First-principles data

We ran MACE-MPA-0+D3(BJ) (machine-learned potential) on CuScO$_{2}$ [C2/m, #12] and found that its volume is 12.8 Å³/atom. In the lab, CuScO2 (P63/mmc) shows a volume of 12.78 Å³/atom (11 K, diffraction).